Simulation summary

Formula, Space group, Case, experimental value, Method, Remark, Result
Zn₃HgSe₃Te, P3m1, -, -, HSE06, doubtful: it includes the strain energy of another functional's geometry, formation energy -0.63 eV/atom
InCuCo₂, P4/mmm, -, -, r²SCAN+rVV10, -, density of states within about 0.4 eV of the Fermi level 0.624 states/eV per atom; spin polarisation near the Fermi level -51.32 %; largest spin moment on one atom 1.793 μB
Pt₂Mn₃, P4/mmm, -2% uniaxial strain along [100], -, r²SCAN, not the ground state; doubtful, "energy relative to the unstrained cell 3.139 meV/atom; uniaxial stress, positive in tension -3.225 GPa"
Ru2Ir2Co, Immm, -, -, rMS-RPBEl, -, density of states within about 0.2 eV of the Fermi level 0.990 states/eV per atom; spin polarisation near the Fermi level -3.47 %; largest spin moment on one atom 1.226 μB
BeAgAs, P6₃/mmc, -, -, r²SCAN, -, density 6.314 g/cm³; mean distance to the nearest neighbour 2.451 Å; lattice constant a 3.782 Å; lattice constant c 8.143 Å; mean distance from the Ag site to its 14 nearest neighbours 3.099 Å
NbTaBaF₆, P312, -, -, PBEsol, -, bulk modulus 96 GPa
Si₅C₃, Amm2, at 12 GPa, -, GFN1-xTB (tight binding), -, volume 12.3 Å³/atom
ZnNiCoZr, F-43m, -, -, PET-OMat-S (machine-learned potential), -, lowest optical phonon at the zone centre (negative if imaginary) 155.3 cm⁻¹
Zr2Ti2GeSi, P4mm, "+2% biaxial strain in the (001) plane, other dimensions held", -, PBEsol, without LO-TO splitting, highest zone-center phonon frequency 332 cm-1
AgScTe₂, P-3m1, -, -, r²SCAN, -, elastic constant C33 85.00 GPa; elastic constant C44 16.86 GPa; Poisson's ratio (Hill average) 0.338; longitudinal speed of sound in a polycrystal 3.617 km/s; transverse speed of sound in a polycrystal 1.789 km/s; elastic Debye temperature 200.5 K
SiGe, Pmma, at 1 GPa, -, Tersoff (force field), -, volume 21.0 Å³/atom
Ti2Pt2Ni2InAl, P-4m2, at 9 GPa, -, PBEsol, -, volume 13.8 Å³/atom
TaLaO₄, I4₁/amd, -, -, PET-OMAD-S+D3(BJ) (machine-learned potential), -, mean lattice thermal conductivity at 300 K 2.675 W/(m K); lattice thermal conductivity across the c axis at 300 K 2.451 W/(m K); lattice thermal conductivity along the c axis at 300 K 3.121 W/(m K); mean lattice thermal conductivity at 300 K with a single isotope of each element 2.676 W/(m K)
AlZrHf₂C₄, Pmmm, -, -, r²SCAN, without LO-TO splitting, highest zone-center phonon frequency 700 cm-1
hexagonal FeGe, P6/mmm, "-3.6% uniaxial strain along [1-100], other dimensions held", "unstrained FeGe (cubic B20, P213): highest zone-centre phonon 290 cm⁻¹ (single crystal, far-infrared reflectivity)", PET-OMat-S (machine-learned potential), without LO-TO splitting, highest zone-center phonon frequency 349 cm-1
Al₆Pt₄RhRu, I4/mmm, -, -, vdW-DF3-opt1, doubtful: the cell and its end members may not have kept one structure, energy of mixing from RhPt2Al3 and RuPt2Al3 in the P4/mmm structure -1.606 meV/atom
ScO₂, C2/m, +3% uniaxial strain along [100], -, HSE06, -, volume 10.6 Å³/atom
Ac₂MgO₄, I4/mmm, -, -, PBEsol, -, elastic Debye temperature 405.6 K
Ag₃Cs₂H₅, C2/m, -, -, DD-r²SCANH, -, theoretical smallest direct gap 2.946 eV
SnCa₂GeP₄, I-4, -, -, r²SCAN, -, volume 24.9 Å³/atom
Zr₃Li, Pmmn, -, -, LDA, -, density of states within about 0.2 eV of the Fermi level 1.059 states/eV per atom
AuNiTi₂, P4mm, +2.4% biaxial strain in the (100) plane, -, MACE-MPA-0 (machine-learned potential), -, "energy relative to the unstrained cell 8.596 meV/atom; mean in-plane stress, positive in tension 3.673 GPa"
Y₂MgN, P6₃/mmc, -, -, HSEsol, -, theoretical band gap 0.00 eV
Sn₂Mg₂GeO₈, C2, -, -, SevenNet-l3i5 (machine-learned potential), -, formation energy -1.93 eV/atom
CdHg2ZnS4, Cm, -, -, HSE06, -, volume 24.2 Å³/atom
Y₃La, P-6m2, -, -, SevenNet-l3i5 (machine-learned potential), -, volume 33.8 Å³/atom
Fe7Al2, P-3m1, +1.2% biaxial strain in the (0001) plane, -, EAM (force field), -, "energy relative to the unstrained cell 3.389 meV/atom; mean in-plane stress, positive in tension 3.556 GPa"
SnPb₃O₆, R-3, -, -, PBEsol, -, volume 14.4 Å³/atom
VMoS₃Te, P3m1, -, -, LDA, -, net magnetic moment 0.10 μB/atom
In5N2PAs2, R3m, -, -, r²SCAN, -, density of states within about 0.2 eV of the Fermi level 0.077 states/eV per atom
Be₄S₃O, P-43m, -, -, r²SCAN, without LO-TO splitting, highest zone-center phonon frequency 713 cm-1
Al₂Ru₃Mo, P4/mmm, -, -, LDA, -, density of states within about 0.4 eV of the Fermi level 0.638 states/eV per atom